Computed values

| Crystal | Space group | System | Method | Remark | Result | expt. |
|---|---|---|---|---|---|---|
| α-Ga2O3 | R-3c | +2.4% uniaxial strain along [0001] | HSE06@PBE | - | theoretical VBM–CBM gap 3.82 eV | unstrained Ga2O3 (α, corundum, R-3c): band gap 5.1 eV |
| titanium cobalt phosphide (Ti₉Co₂P₄) | P4/mbm | - | GGA-PBE | - | lattice constant a 11.27 Å; length of lattice vector c 3.418 Å | - |
| wurtzite zinc sulphide | P6₃mc | ε_biax = +2% in the (0001) plane | GGA-PBE | - | lattice constant a 3.923 Å; length of lattice vector c 6.237 Å; density 3.892 g cm⁻³; average distance from each atom to its closest neighbor 2.369 Å; shortest S–neighbor distance in the first coordination shell 2.369 Å; d_max from S to its first coordination shell 2.386 Å | unstrained ZnS (2H wurtzite, P63mc): a = 3.823, c = 6.256 Å (pure end member of linear composition fit); unstrained ZnS (wurtzite 2H, P63mc): density 4.09 g/cm³ (X-ray density) |
| ordered Hf₀.₇₅Zr₀.₂₅O₂ | Pmm2 | - | SCAN | - | CBM effective mass 1.04 m_0 | - |
| SnSi5C6 | P3m1 | -3.6% biaxial strain in the (10-10) plane, other dimensions held | r²SCAN | - | theoretical VBM–CBM gap 0.56 eV | - |
| ruthenium niobium nitride (RuNb₂N₃) | P3̄m1 | - | MACE-MPA-0 (machine-learned potential) | - | mean atomic volume 10.6 Å³ per atom | - |
| potassium ruthenium iridium oxide (K₄RuIrO₆) | C2 | - | r²SCAN | - | maximum local spin moment 1.594 Bohr magnetons | - |
| Ti₂CN | P4/mmm | +2% [100] uniaxial strain | GGA-PBE | - | theoretical VBM–CBM gap 0.00 eV | - |
| BaTi3O6 | P4/mmm | - | GGA-PBEsol | doubtful | maximum local spin moment 0.969 Bohr magnetons | - |
| silver lutetium oxide (AgLuO₂) | R3̄m | - | GGA-PBE | - | density 9.176 g cm⁻³; average distance from each atom to its closest neighbor 2.346 Å; lattice constant a 3.410 Å; length of lattice vector c 16.97 Å; Ag-site bond length averaged over the 6 nearest neighbours 2.620 Å | a = 3.409, c = 18.588 Å (powder XRD) |
| tin tungsten sulfide (SnWS₄) | P2/m | external pressure of 4 GPa | rev-vdW-DF2 | - | mean atomic volume 19.3 Å³ per atom | - |
| Si2GeO6 | C2 | +2.25% biaxial strain in the (001) plane | GGA-PBEsol | - | mean atomic volume 13.6 Å³ per atom | - |
| Co-Pd compound Co₆Pd | P3̄m1 | ε_biax = +1.5% in the (0001) plane | WC | - | density of states within about 0.4 eV of the Fermi energy 0.956 states/eV per atom; electron spin polarization in an energy window around E_F -56.23 %; maximum local spin moment 1.738 Bohr magnetons | - |
| Au-Pd-In compound Au₂PdIn | P4/mmm | -3% biaxial strain in (001), no Poisson relaxation | GGA-PBEsol | without LO-TO splitting | ω_max(Γ) 190 cm⁻¹ | - |
| lead niobium zirconium oxide (Pb₂NbZrO₆) | P4/mmm | ε_biax = -1% in the (001) plane | GGA-PBE | - | mean atomic volume 14.0 Å³ per atom | - |
| Cu4Zn4AsP3 | P-43m | - | GGA-PBEsol | - | theoretical VBM–CBM gap 0.00 eV | - |